Calculated properties

Within DFT-HSE06, bridgmanite (MgSiO3) [Pnma] is found to have a calculated bandgap of 7.95 eV. As measured, MgSiO3 (enstatite, Pbca) has a band gap of 8.8 eV (300 K, normal-incidence specular reflectance).
Within DFT-HSE06, NaCu2AcF8 [I422] is found to have a calculated bandgap of 5.50 eV.
Within DFT-r2SCAN, La2AgAu4Si3 [P-4m2] is found to have a calculated bandgap of 0.00 eV.
Within DFT-HSE06, SrNiF4 [Cmcm] is found to have a calculated bandgap of 6.36 eV.
Within DFT-HSE06, Pb2Mn3O8 [C2/m] is found to have a calculated bandgap of 2.08 eV.
Within DFT-HSE06, Ho2SiO5 [P21/c] (remark: 4f levels left out) is found to have a calculated bandgap of 6.51 eV.
BaSi2O4(OH)2·2H2O [P21/c] was studied in DFT-r2SCAN, where its calculated bandgap equals 5.87 eV.
ScOF [Pmmn] was studied in DFT-HSE06, where its calculated bandgap equals 6.50 eV.
Within GW (G₀W₀@r2SCAN), Ca2Si5N8 [Cc] is found to have a calculated bandgap of 5.40 eV. Measurements on it find a band gap of 4.96 eV (monoclinic, powder, diffuse reflection spectroscopy).
Within r2SCAN+rVV10, Sr3CeS7 [Imm2] is found to have a calculated bandgap of 1.12 eV.
La2AgGaS5 [Cmc21] was studied in DFT-HSE06, where its calculated bandgap equals 2.14 eV.
Tl2ScPaTe4 [P2/m] was studied in r2SCAN+rVV10, where its calculated bandgap equals 0.00 eV.